Within WC, an antimony-on-bismuth substitution (Sb_Bi) in BiMn (P63/mmc, No. 194) (25% Sb) (remark: doubtful) is found to have an average DOS within approximately ±0.4 eV of the Fermi level of 0.796 states/eV per atom and a spin polarization around the Fermi energy of -26.04 %.
ZnO(10-10) (11.4 Å film) was studied in PW91, where its E_vac − E_VBM equals 5.95 eV. As measured, it has an ionisation energy of 7.82 eV ((10-10) face).
Within PET-OMat-S (machine-learned potential), low-temperature Ir2LaSi2(100) (4.1 Å film) is found to have a surface energy of 1.65 J/m².
Within PBE+D3, ordered In0.75Ga0.25P(11-20) (R3m, No. 160) (6.1 Å film) is found to have an E_vac − E_VBM of 5.11 eV.
Within DFT-LDA, a substitutional bismuth impurity at the iridium site in alpha-Na₂IrO₃ (x_Bi = 16.7%) is found to have an average DOS within approximately ±0.4 eV of the Fermi level of 0.458 states/eV per atom, a spin polarization around the Fermi energy of -23.43 %, a total spin moment ms of the cell of 3.474 μB and a maximum local spin moment of 0.534 μB.
Within r²SCAN, VHfO4(001) (P21, No. 4) (9.9 Å film) is found to have an E_vac − E_VBM of 2.94 eV.
FeSi-type OsSi(001) (P213, No. 198) (7.2 Å film) was studied in LAK (remark: doubtful: it includes the strain energy of another functional's geometry), where its surface energy equals 2.56 J/m².
Within PET-MAD-S 1.6+D3(BJ) (machine-learned potential), Al4ScYN6 (Pm, No. 6) is found to have a modulus of rigidity (Hill average) of 126.1 GPa, a Hill-averaged Young's modulus of 282.3 GPa, a highest phonon frequency at q = 0 for the cell used in the calculation of 817.8 cm-1, an energy of mixing ΔE_mix (reference states: YSc5N6 and YAl5N6, both in space group P2/m) of 91.04 meV per atom, a Hill-averaged Poisson ratio of 0.119 and a longitudinal wave speed cL in a polycrystal of 8.029 km s⁻¹.
A niobium-on-titanium substitution (Nb_Ti) (6-fold site) in Ti2BiNaO6 (R3, No. 146) (25% Nb) was studied in PW91 (remark: doubtful), where its total spin moment ms of the cell equals 0.202 μB and its maximum local spin moment equals 0.062 μB.
CsI3(001) (Pnma, No. 62) (10.1 Å film) was studied in GGA-PBEsol, where its EA equals 4.04 eV.
Al3GaP2Sb2(11-20) (R3m, No. 160) (8.3 Å film) was studied in GGA-PBE, where its EA equals 4.13 eV.
Within GGA-PBEsol, a neutral Ta vacancy in monoclinic LaTaO4 (P21/c) (24-atom cell) is found to have a total spin moment ms of the cell of 1 μB and a maximum local spin moment of 0.332 μB.
A (110) thin film of AlSb (about 8 Å thick, with P for the outermost Sb) was studied in revPBE, where its WF equals 5.01 eV.
Within PET-OMat-S (machine-learned potential), AlTi2Ru3 (P-3m1, No. 164) is found to have a volume per atom of 14.2 Å³ per atom.
In2AuNi2(11-20) (P3m1, No. 156) (6.4 Å film) was studied in GGA-PBEsol, where its WF equals 4.58 eV.
ordered In0.75Ga0.25Se (Cm, No. 8) was studied in PBE+D3(BJ), where its calculated minimum vertical band gap equals 0.310 eV.
Within PET-OMat-S (machine-learned potential), TiHfGe2O8 (Immm, No. 71) is found to have a volume per atom of 10.8 Å³ per atom.
Within r²SCAN, AgW2 (Fmmm, No. 69) is found to have an average DOS within approximately ±0.2 eV of the Fermi level of 0.657 states/eV per atom and an average Fermi velocity of 5.355 10⁵ m/s.
Ba5P4 (Pnma, No. 62) was studied in GGA-PBEsol, where its length of lattice vector a equals 8.287 Å, its lattice constant b equals 16.42 Å, its lattice parameter c equals 8.375 Å, its crystallographic density Dx equals 4.724 g/cc, its nearest-neighbor distance averaged over all atoms equals 2.981 Å and its min. internuclear distance equals 2.288 Å. Measurements on it find a = 8.33, b = 16.503, c = 8.405 Å (diffraction, on the paper's own axes).
Within GGA-PBE, NiAs-type VP (P63/mmc) is found to have an average DOS within approximately ±0.4 eV of the Fermi level of 0.621 states/eV per atom.
Within SevenNet-0 (machine-learned potential), NiFe3B4 (Pm, No. 6) is found to have a bulk elastic modulus of 252 GPa.
Within GGA-PBEsol, Heusler Ni2MnSb(110) (6.3 Å film) is found to have a WF of 4.55 eV.
Zn2GeSnN4 (Pc, No. 7) was studied in GGA-PBE, where its calculated Eg equals 0.69 eV.
GeSi5 (Imm2, No. 44) was studied in HSEsol, where its calculated Eg equals 1.07 eV.
An isolated sheet of BiSb3Se3STe2 was studied in GGA-PBE, where its nearest-neighbor distance averaged over all atoms equals 2.826 Å, its thickness excluding van der Waals radii equals 7.294 Å, its length of lattice vector a equals 4.141 Å, its lattice constant b equals 7.211 Å, its mean interatomic distance between selenium and its 3 nearest neighbouring atoms equals 2.840 Å and its mean interatomic distance between sulfur and its 3 nearest neighbouring atoms equals 2.740 Å.
Within GGA-PBEsol, a substitutional cadmium dopant (Cd_Li) in hcp Li (P63/mmc, No. 194) (1 in 48) is found to have a substitution energy of -0.68 eV.
Within SCAN, the (110) surface of ZnSnSb2 (I-42d) (8.8 Å film) is found to have an EA of 4.52 eV.
An isolated sheet of ordered AlSe0.5S0.5 (R3m, No. 160) (1 layer) was studied in PBEsol+D3, where its EA equals 3.99 eV.
Within DFT-LDA, TiN(110) (9.0 Å film) is found to have an average DOS within approximately ±0.2 eV of the Fermi level of 0.374 states/eV per atom.
A neutral missing gallium atom (v_Ga) in α-Ga2O3 (40-atom cell) was studied in r2SCAN+rVV10, where its calculated max. energy gap near EF equals 2.699 eV and its calculated E_LUMO − E_HOMO equals 0.338 eV. In experiments on undoped Ga2O3 (α, corundum, R-3c), the band gap is 5.1 eV.
Within PBE+D3, Mg2Br3I (P3m1) is found to have a calculated max. energy gap near EF of 3.287 eV and a calculated E_LUMO − E_HOMO of 3.287 eV.
PbPd2As2 (P4/nmm) was studied in GGA-PBE, where its length of lattice vector a equals 4.414 Å and its lattice parameter c equals 10.42 Å.